Computed values

CoW(10-10) (R-3m), 6.2 Å film by DFT-r2SCAN => calculated band gap 0.00 eV
Al2Pd, thin film exposing the (110) face, about 15 Å thick, with Si for the outermost Al by DFT-PBEsol => calculated band gap 0.00 eV
Hf3Se (Cmcm) by DFT-PBEsol => calculated band gap 0.00 eV
Cd2Se3Zn(110) (Cmc2_1), 4.1 Å film by DFT-HSE06 => calculated band gap 3.22 eV [expt.: bulk Cd2Se3Zn (alloy, P63mc): band gap = 1.99 eV (295 K, photoluminescence)]
YbZn2As2 (P-3m1), (11-20) surface, 4.1 Å film by DFT-HSE06 => calculated band gap 1.84 eV
Ge3Ru8Si9 (C2) by DFT-HSE06 (remark: doubtful: the cells may differ in a second way, such as a distortion that only some of them made, so their differences needn't come from the stated change) => calculated band gap 0.99 eV
AlZnZr2, thin film exposing the (100) face, about 11 Å thick ({110} on the underlying tetragonal axes), with Tl for the outermost Al by DFT-r2SCAN => calculated band gap 0.00 eV
AgBrCl (Cm), 2D sheet, 2 layers by HISS => calculated band gap 0.00 eV
Pd3NiZn2 (Cmmm), (010) surface, 19.0 Å film by DFT-PBEsol => calculated band gap 0.00 eV
Cs3PSSe2 (Cm) by M08-SO => calculated band gap 4.54 eV
Cs2TcBr4I2 (I4/mmm), (100) surface, 7.8 Å film by DFT-HSE06 => calculated band gap 0.00 eV
K3O4V (I-42m) by DFT-HSE06 => calculated band gap 5.13 eV
In2Pd4Ti3 (P-3m1) by PBEsol+DMFT => calculated band gap 0.00 eV
GeS2Se2Sn (Cm), 2D sheet, 4 layers by PBEsol+D3(BJ) (remark: doubtful: the gap is so narrow that the bands may be crossed or inverted) => calculated band gap 0.09 eV
Pb2GeBr6 (C2/m) by GW (G₀W₀@r²SCAN) => calculated band gap 3.07 eV
Hf2InZn, thin film exposing the (110) face, about 8 Å thick, with Mg for the outermost In by HISS+SOC => calculated band gap 0.00 eV
BaMgAu (P-62m), (10-10) surface, 7.0 Å film by rMS-RPBEl => calculated band gap 0.00 eV
SbY2(101) (P4/nmm), 11.7 Å film by GAM => calculated band gap 0.00 eV
Ti2MnTe6 (C2/m), sheet, 1 layer by DFT-HSE06 => calculated band gap 0.00 eV
BaLa3 (P4/mmm), (110) surface, 5.2 Å film by HISS => calculated band gap 0.00 eV
InSb5Se4Te5 (Cm), 2D sheet, 1 layer by DFT (LDA) => calculated band gap 0.57 eV
Cl2GeY2 (R-3m) by HSE12s => calculated band gap 0.47 eV
PdV4(010) (Fmmm), 4.2 Å film by DFT-PBEsol => calculated band gap 0.00 eV
Au3Ca2Sr(110) (P4/mmm), 10.3 Å film by HISS => calculated band gap 0.00 eV